{"compound": "ordered Cd0.5Zn0.5S", "space_group": "P3m1", "method": "PBEsol", "formation energy [eV/atom]": -0.69}
{"compound": "Fe2Co2PtNi3 intermetallic", "space_group": "Pmm2", "system": "uniaxially strained by -0.8% along [100]", "method": "EAM (force field)", "energy relative to the unstrained cell [meV/atom]": 0.171, "uniaxial stress, positive in tension [GPa]": -0.565}
{"compound": "ordered In0.75Ga0.25P", "space_group": "I422", "system": "pressurized to 0.5 GPa", "method": "PBE", "volume [Å³/atom]": 20.4}
{"compound": "aluminum orthoniobate (AlNbO4)", "space_group": "P-4m2", "method": "r²SCAN", "remark": "doubtful", "hole mass (harmonic mean over directions) [m_e]": 1.052}
{"compound": "Ge2SbGaTe5", "space_group": "P3m1", "method": "r2SCAN+rVV10", "remark": "doubtful: it includes the strain energy of another functional's geometry", "formation energy [eV/atom]": -0.10}
{"compound": "AlBNP", "space_group": "P-6m2", "method": "PET-MAD-S 1.6+D3(BJ) (machine-learned potential)", "volume [Å³/atom]": 14.8}
{"compound": "Sr2F3Cl", "space_group": "R3m", "method": "SevenNet-0 (machine-learned potential)", "lowest optical phonon at the zone centre (negative if imaginary) [cm⁻¹]": 69.69}
{"compound": "WP", "space_group": "P-6m2", "method": "PBE", "lowest optical phonon at the zone centre (negative if imaginary) [cm⁻¹]": 388.9}
{"compound": "CsV2F7 (cesium vanadium fluoride)", "space_group": "C2/c", "method": "r²SCAN", "largest spin moment on one atom [μB]": 1.870}
{"compound": "ordered Ta0.5Nb0.5C", "space_group": "P-6", "system": "ε_biax = +2.4% in the (0001) plane, all other strains zero", "method": "vdW-DF-cx", "calculated band gap [eV]": 0.00}
{"compound": "MoSiC2", "space_group": "P3m1", "system": "under biaxial strain of -0.75% in the (0001) plane", "method": "PET-OMat-S (machine-learned potential)", "energy relative to the unstrained cell [meV/atom]": 1.549, "mean in-plane stress, positive in tension [GPa]": -2.888}
{"compound": "IrRuCl6 (iridium ruthenium chloride)", "system": "2D sheet, uniaxial Δa/a_0 = -1%, with a the shortest lattice vector", "method": "PW91", "work function [eV]": 5.69}
{"compound": "ZnIn2PbO6 (zinc indium lead oxide)", "space_group": "P-6m2", "method": "SevenNet-l3i5 (machine-learned potential)", "volume [Å³/atom]": 13.6}
{"compound": "PbAl2ZrO6 (lead aluminum zirconium oxide)", "space_group": "R32", "method": "PBE", "hole mass (harmonic mean over directions) [m_e]": 1.363}
{"compound": "NiPS3", "space_group": "C2/m", "method": "HSE06", "calculated smallest direct gap [eV]": 2.959, "largest spin moment on one atom [μB]": 1.464, "measured": "band gap = 1.6 eV, ordered moment = 1.05 μB (monoclinic layered honeycomb, for Ni, quoted from earlier experiment)"}
{"compound": "AuMnP (gold manganese phosphide)", "space_group": "P-62m", "system": "lattice parameters set to CuMnP values", "method": "PBEsol", "calculated band gap [eV]": 0.00}
{"compound": "monoclinic zirconium oxide", "system": "under biaxial strain of -1.5% in the (001) plane", "method": "PBEsol", "mean electron effective mass [m_e]": 1.41}
{"compound": "Zn3Cu2O4Cl2", "space_group": "I4/mmm", "method": "rev-vdW-DF2", "density of states within about 0.4 eV of the Fermi level [states/eV per atom]": 0.174}
{"compound": "ordered HgS0.5Se0.5", "space_group": "P-4m2", "system": "lattice parameters set to Cd2SSe values", "method": "PBE", "remark": "doubtful: the k-mesh, or the interpolation on it, may be too coarse", "shear modulus (Hill average) [GPa]": 11.51, "Young's modulus (Hill average) [GPa]": 32.27, "elastic constant C11 [GPa]": 76.87, "elastic constant C12 [GPa]": 36.87, "elastic constant C13 [GPa]": 50.12, "elastic constant C33 [GPa]": 63.13}
{"compound": "ordered Mg0.25Zn0.75O", "space_group": "P3m1", "system": "under biaxial strain of -2% in the (0001) plane", "method": "rigid-ion Morse (force field)", "energy relative to the unstrained cell [meV/atom]": 5.537, "mean in-plane stress, positive in tension [GPa]": -3.909}
{"compound": "orthorhombic germanium(II) sulfide", "method": "rVV10", "density [g/cm³]": 3.912, "mean distance to the nearest neighbour [Å]": 2.486, "lattice constant a [Å]": 10.81, "lattice constant b [Å]": 3.724, "lattice constant c [Å]": 4.417, "mean distance from the Ge site to its 3 nearest neighbours [Å]": 2.487, "measured": "density = 4.24 g/cm³ (orthorhombic, single crystal, calculated from X-ray cell), a = 10.481, b = 3.646, c = 4.299 Å (diffraction, on the paper's own axes)"}
{"compound": "Ba2LaCu3O7", "space_group": "Pmmm", "system": "+2% uniaxial strain along [001]", "method": "PBEsol", "lattice constant a [Å]": 3.835, "lattice constant b [Å]": 3.898, "lattice constant c [Å]": 11.91, "density [g/cm³]": 6.683, "mean distance to the nearest neighbour [Å]": 2.093, "shortest distance from La to its first shell of neighbours [Å]": 2.493, "measured": "Ba2LaCu3O7 (La-123 structure, Pmmm): a = 3.923, c = 11.782 Å (X-ray diffraction, on the paper's own axes)"}
{"compound": "CdHgSe2", "space_group": "P-4m2", "system": "+0.5% biaxial strain in the (001) plane", "method": "r²SCAN", "energy relative to the unstrained cell [meV/atom]": 0.152, "mean in-plane stress, positive in tension [GPa]": 0.196}
{"compound": "SnC2O6", "space_group": "C222", "method": "PBE", "remark": "doubtful", "hole mass (harmonic mean over directions) [m_e]": 1.930}